First-principles data

Q: What does HSE06@PBE give for GaBN2 in R3m, no. 160 (under 10 GPa pressure)?
A: The calculated energy band gap is 4.15 eV.

Task: estimate the DFT-PBE result for ScInGa2O6 in R3, no. 146 (R3-type order, 100% pairs of dissimilar atoms).
Answer: calculated energy band gap 2.81 eV

Task: estimate the DFT-PBE result for ordered WGe0.5Si0.5O4 in P3m1, no. 156.
Answer: calculated energy band gap 0.00 eV

Q: What does revPBE give for ordered Ge1.5Si1.5N4 in P31c, no. 159?
A: The calculated energy band gap is 3.73 eV.

Q: What does hybrid DFT (HSE06) give for ZrPbSi2O8 in Pmmm, no. 47?
A: The calculated energy band gap is 1.76 eV.

Q: What does DFT-PBE give for SbVF8 in C2/m, no. 12?
A: The calculated energy band gap is 0.00 eV.

Task: estimate the PBEsol+D3 result for wurtzite GaSb in P6_3mc, no. 186 (remark: doubtful: so small a gap may close between the k-points).
Answer: calculated energy band gap 0.02 eV
When GaSb (P63mc) is measured, the band gap is 0.84 eV (nanostructure, monochromated valence EELS onset).

Q: What does DFT (LDA) give for an ultrathin sheet of NbSnS4?
A: The calculated energy band gap is 0.00 eV.

Task: estimate the hybrid DFT (HSE06) result for an ultrathin sheet of MoS2 (both in-plane lattice constants changed by +1%).
Answer: calculated energy band gap 2.15 eV

Task: estimate the GW (G₀W₀@PBE) result for wurtzite ZnS in P63mc.
Answer: calculated energy band gap 3.22 eV
As measured, it has a band gap of 3.91 eV (2H, 2 K, gap at Gamma).

Task: estimate the revTPSS result for VSi5C6 in P-4m2, no. 115.
Answer: calculated energy band gap 0.00 eV

Task: estimate the hybrid DFT (HSE06) result for NaGaSSe in P-6m2, no. 187.
Answer: calculated energy band gap 0.00 eV